Computed values

## SrY<sub>2</sub>Te<sub>4</sub> (P2/m)
DFT-PBEsol results
lowest ω<sub>opt</sub>(Γ) (< 0 if imaginary): 46.99 cm-1

## CaAg<sub>6</sub>Ge<sub>2</sub> (P4/mmm), keeping the CaAg<sub>6</sub>Sn<sub>2</sub> lattice
DFT-PBEsol results
compression modulus: 47 GPa

## Mg<sub>6</sub>SiGe<sub>3</sub> (Immm)
DFT-PBEsol results
density of electronic states g(E) within roughly 0.4 eV on either side of the Fermi level: 0.309 states/eV per atom
relative energy vs. Amm2 ordering: -1.325 meV/atom

## Li<sub>8</sub>TeSe<sub>3</sub>O<sub>16</sub> (P2)
DFT-r2SCAN results
remark: doubtful
directional harmonic mean hole mass ⟨1/m<sub>h</sub>*⟩⁻¹: 3.444 m_0

## GaB3NPAs2 (Cm)
DFT-r2SCAN results
formation energy from the elements: -0.1 eV atom⁻¹

## BaSrCa<sub>2</sub>P<sub>2</sub>O (I4mm)
DFT-r2SCAN results
effective mass of electrons: 0.28 m_0

## cubic CsFeO<sub>2</sub>
DFT-PBEsol results
remark: not the ground state; doubtful
formation energy from the elements: -1.3 eV atom⁻¹

## MoWC<sub>2</sub> (P-6m2)
DFT-r2SCAN results
calculated band gap: 0.0 eV
measured: band gap = 0 eV (hexagonal, a metal, no gap)

## Al<sub>4</sub>AsSb<sub>3</sub> (R3m)
SevenNet-l3i5 (machine-learned potential) results
single-crystal elastic constant C44: 17.11 GPa
Poisson's ratio from the Hill-averaged bulk and shear moduli: 0.340
empirically estimated Vickers hardness: 2.798 GPa
isotropic aggregate V<sub>P</sub>: 4.387 km s⁻¹
polycrystalline transverse sound velocity: 2.161 km s⁻¹
Debye temperature from elastic constants: 236.0 K

## In<sub>4</sub>NPAs<sub>2</sub> (P3m1), under 2 GPa
DFT-r2SCAN results
density of electronic states g(E) within roughly 0.2 eV on either side of the Fermi level: 0.075 states/eV per atom

## BeCu2GeS4 (I-4), -0.5% biaxial strain in the (001) plane
PET-OMat-S+D3(BJ) (machine-learned potential) results
volume per atom: 17 Å^3/atom

## Zn3HgSe4 (Pmm2)
DFT-PBEsol results
formation energy from the elements: -0.5 eV atom⁻¹

## LaSr<sub>3</sub>Pd (I4mm)
DFT-r2SCAN results
formation energy from the elements: -0.2 eV atom⁻¹

## Ba<sub>2</sub>FePbO<sub>6</sub> (Fm-3m)
DFT-HSE06 results
remark: not the ground state
density of electronic states g(E) within roughly 0.2 eV on either side of the Fermi level: 0.093 states/eV per atom
spin polarization around the Fermi energy: 100 %
maximum atom-resolved spin moment: 3.658 μB

## Ru3PtAl4 (R-3m), +0.75% biaxial strain in the (0001) plane
PET-OMat-S (machine-learned potential) results
E<sub>strain</sub>: 1.807 meV/atom
half-trace of the in-plane stress tensor (compression negative): 2.813 GPa

## Sr2SnO4 (P42/ncm), -1% uniaxial strain along [001]
PBEsol0 results
calculated band gap: 5.3 eV
measured: unstrained Sr2SnO4 (Cmce): optical gap = 4.6 eV (roughly, at an unstated temperature, by optical absorption)

## cristobalite-like germanium diselenide (I-42d)
DFT-r2SCAN results
calculated lowest direct band-gap energy E<sub>dir</sub>: 2.207 eV
measured: GeSe2 (P21/c): band gap = 2.5 eV (crystalline)

## V4CrMn (P4/mmm), -1.2% biaxial strain in the (100) plane
DFT-PBEsol results
volume per atom: 12 Å^3/atom

## Zr<sub>2</sub>PtPd (P2<sub>1</sub>/m)
MACE-MPA-0 (machine-learned potential) results
formation energy from the elements: -0.9 eV atom⁻¹

## ZnMgAsO<sub>4</sub>F (C2/c)
DFT-r2SCAN results
remark: doubtful
directional harmonic mean hole mass ⟨1/m<sub>h</sub>*⟩⁻¹: 2.791 m_0

## Fe<sub>5</sub>CoRh<sub>2</sub> (I4/mmm)
WC results
net magnetization: 2.2 μB/atom

## RhCo<sub>6</sub>Pt (P4/mmm), -1.5% isotropic strain within the (100) plane
DFT-PBEsol results
c-axis lattice parameter: 7.076 Å
density ρ: 11.76 g/cc
mean NN distance: 2.498 Å
minimum first-shell distance around Rh: 2.489 Å
first-shell Rh bond distance (max.): 2.550 Å
strain perpendicular to the (100) plane: 1.815 %

## ruthenium tetraphosphide (C222<sub>1</sub>)
r²SCAN+D3(BJ) results
volume per atom: 15 Å^3/atom
measured: RuP4 (P-1): volume = 15.44 Å³/atom (diffraction)

## C<sub>2</sub>H<sub>4</sub>N<sub>2</sub>Se<sub>2</sub> (P2<sub>1</sub>/c)
r²SCAN+D3(BJ) results
effective mass of electrons: 1.12 m_0

## NaGaAs (C2/m)
DFT-HSE06 results
calculated band gap: 0.3 eV

## Sr<sub>5</sub>TaSb<sub>3</sub>O<sub>15</sub> (P3m1)
MACE-MPA-0 (machine-learned potential) results
volume per atom: 14 Å^3/atom

## rubidium hydrogen selenide (P2<sub>1</sub>/m)
DFT-r2SCAN results
effective mass of electrons: 0.36 m_0

## Ru2Al3 (I4/mmm), -0.5% biaxial strain in the (001) plane
DFT (LDA) results
density of electronic states g(E) within roughly 0.2 eV on either side of the Fermi level: 0.274 states/eV per atom

## CaAu<sub>2</sub>GeS<sub>2</sub>Se<sub>2</sub> (C2), +2.4% isotropic strain within the (100) plane
r²SCAN+D3(BJ) results
directional harmonic mean hole mass ⟨1/m<sub>h</sub>*⟩⁻¹: 0.597 m_0
E<sub>strain</sub>: 3.819 meV/atom
half-trace of the in-plane stress tensor (compression negative): 1.068 GPa

## MgVO3 (Cmcm), -3% biaxial strain in the (010) plane
DFT-r2SCAN results
reflectivity R(λ = 589 nm): 15.29 %
index of refraction at 589 nm: 2.274
optical extinction coefficient at a wavelength of 589 nm: 0.135
index of refraction at 193 nm: 1.924

## LaRu<sub>2</sub>GeSi (I4mm)
DFT-HSE06 results
remark: doubtful: it includes the strain energy of another functional's geometry
formation energy from the elements: -1.0 eV atom⁻¹

## YSe (Pm-3m)
WC results
density of electronic states g(E) within roughly 0.2 eV on either side of the Fermi level: 0.922 states/eV per atom
mean carrier speed at the Fermi energy: 3.956 10⁵ m/s